Calculated properties

Calculations on rhombohedral YAsTeSe (R3m, rhombohedral) with LDA yield a DOS within ~0.2 eV of E_F of 0.369 states/eV per atom and an average Fermi velocity of 4.099 10⁵ m/s. With Stillinger-Weber (force field), we obtain for Cd2HgS2Se (Imm2) an atomic volume of 25.9 A^3/atom. With GGA-PBEsol, we obtain for hexagonal WPb2 (P6_222, hexagonal) a length of lattice vector a of 5.460 Å, a cell length c of 7.554 Å, a D_calc of 15.28 g/cm³, an average distance from each atom to its closest neighbor of 2.958 Å, a shortest bond length from Pb to its first coordination sphere of 2.958 Å and a longest Pb bond length in the first coordination shell of 3.774 Å. With GGA-PBE, we obtain for orthorhombic HfNi2Al2 (Pbcm, orthorhombic) a total magnetic moment per atom of 0.00 μB per atom. Calculations on orthorhombic W2MoN3 (Imm2, orthorhombic) (Imm2 chemical order, 50% hetero-pairs) with optB86b-vdW yield a DOS within ~0.4 eV of E_F of 0.543 states/eV per atom. With GGA-PBEsol, we obtain for rhombohedral FeCo2Au4 (R-3m, rhombohedral) a formation enthalpy of 0.26 eV/atom. With rSCAN, we obtain for orthorhombic Ba2SnTiO6 (Amm2, orthorhombic) a theoretical minimum vertical band gap of 3.278 eV. With PET-OMAD-S (machine-learned potential), we obtain for monoclinic In4Ga2P3As3 (Cm, monoclinic) a formation enthalpy of -0.23 eV/atom. With GGA-PBEsol, we obtain for rhombohedral Ta3WC4 (R-3m, rhombohedral) (under uniaxial strain of +2% in the [0001] direction) a theoretical bandgap of 0.00 eV. Calculations on Sc2InN3 (C2/m) (-0.8% biaxial strain in the (001) plane) with LDA yield a longest Sc bond length in the first coordination shell of 2.279 Å and a perpendicular strain ε_⊥ along the (001) normal of 0.567 %. With LDA, we obtain for fcc In a DOS within ~0.2 eV of E_F of 0.453 states/eV per atom, an elastic constant C11 of 47.22 GPa, an elastic constant C12 of 48.88 GPa and an elastic constant C44 of 9.56 GPa. Calculations on monoclinic ScInO3 (Cc, monoclinic) (lattice fixed to that of ScBiO3) with LDA yield a m_e* of 0.35 mₑ. Calculations on monoclinic Na4SiCO6 (C2, monoclinic) (at p = 8 GPa) with GGA-PBE yield a D_calc of 2.639 g/cm³, an average distance from each atom to its closest neighbor of 1.689 Å and a mean Na-site bond distance (CN = 2) of 2.209 Å. Calculations on trigonal GaAl2B3N6 (P3m1, trigonal) (+3% [11-20]/[1-100] shear strain) with GGA-PBEsol yield an ε_s of 10.4. Calculations on NbMoN2 (P-3m1) with revPBE yield a DOS within ~0.2 eV of E_F of 0.446 states/eV per atom. With rev-vdW-DF2, we obtain for defect chalcopyrite CdGa2S4 (under uniaxial strain of -3% in the [100] direction) a theoretical bandgap of 2.03 eV. As measured, unstrained CdGa2S4 (I-4) has a band gap of 3.44 eV. With GGA-PBE, we obtain for monoclinic RbKLa2Te4 (C2/m, monoclinic) a theoretical bandgap of 1.66 eV. With r²SCAN, we obtain for rhombohedral RuNiSi4 (R-3m, rhombohedral) (at p = 6 GPa) a DOS within ~0.2 eV of E_F of 0.296 states/eV per atom. With GGA-PBEsol, we obtain for zinc-blende InSb (F-43m) a length of lattice vector a of 6.522 Å, a D_calc of 5.664 g/cm³, an average distance from each atom to its closest neighbor of 2.824 Å and a shortest distance between indium and a neighbouring atom of 2.824 Å. In the lab, InSb (F-43m) shows a = 6.48 Å (cubic) and a density of 5.789 g/cm³ (cubic, single crystal, 298 K). With r2SCAN+D3(BJ), we obtain for cubic LiIn3 (Pm-3m, cubic) a DOS within ~0.2 eV of E_F of 0.387 states/eV per atom. Calculations on rhombohedral WS2 (-2% (10-10) biaxial strain) with SevenNet-l3i5+D3(BJ) (machine-learned potential) yield an atomic volume of 16.8 A^3/atom. Measurements on unstrained WS2 (R3m) find a volume of 17.74 Å³/atom (diffraction). Calculations on BaSrHfZrO6 (P2/m) with GGA-PBE yield a theoretical minimum vertical band gap of 3.555 eV. With LDA, we obtain for H2NiO2 (P-3m1) (started as C2/m) a largest on-site spin moment of 1.593 μ_B. When it is measured, the ordered moment is 2 μB (beta, brucite type, powder, for Ni, neutron diffraction). Calculations on an isolated sheet of GeI2 with GGA-PBE yield a theoretical minimum vertical band gap of 2.537 eV.